First-principles data

Al2CS (P3m1), (11-20) surface, 6.9 Å film
functional: PBE
surface energy: 1.08 J/m2

MgCdZn2S4(010) (No. 8), 7.8 Å film
functional: PBEsol
electron affinity: 3.73 eV

Ag3Cl2Br (No. 71), magnesium substituting for silver (Mg_Ag) (site 1 of 2), 1 in 15
functional: PBEsol
computed widest gap near the Fermi level: 0.663 eV
computed gap between filled and empty levels: 0.000 eV

In5N2As3 (No. 8), mercury substituting for indium (Hg_In) (site 2 of 5), 1 in 15
functional: PBEsol
density of states within about 0.4 eV of the Fermi level: 0.161 states/eV per atom

TiTaSi4(110) (No. 12), 10.3 Å film
functional: r2SCAN
remark: doubtful: it includes the strain energy of another functional's geometry
surface energy: 1.77 J/m2

Sn4SeS7 (P3m1)
functional: PET-OMAD-S+D3(BJ) (machine-learned potential)
volume: 21.4 Å³/atom

Bi3Fe2NiS8 (No. 160)
functional: PET-OMat-S (machine-learned potential)
shear modulus (Hill average): 22.04 GPa
Young's modulus (Hill average): 58.53 GPa
highest zone-centre vibration of the computed cell: 306.1 cm⁻¹
energy of mixing from Bi3Fe3S8 and Bi3Ni3S8 in the R-3m structure: -1.503 meV/atom

InGaSeTe (No. 160), freestanding sheet, 3 layers
functional: LDA
remark: doubtful
ionization energy: 5.21 eV

Si2CGe (P3m1), B substituting for C (site 2 of 2), 25% B
functional: PBE
density of states within about 0.4 eV of the Fermi level: 0.153 states/eV per atom

Hf2TiZrO8 (No. 38)
functional: AM05
volume: 10.7 Å³/atom

bismuth antimonide(11-20) (No. 160), 13.3 Å film
functional: PBE
computed band gap: 0.23 eV

Li2Ga (No. 63)
functional: r2SCAN
lattice constant a: 4.505 Å
lattice constant b: 9.335 Å
lattice constant c: 4.310 Å
experiment: a = 4.562, b = 9.542, c = 4.364 Å (diffraction, on the paper's own axes)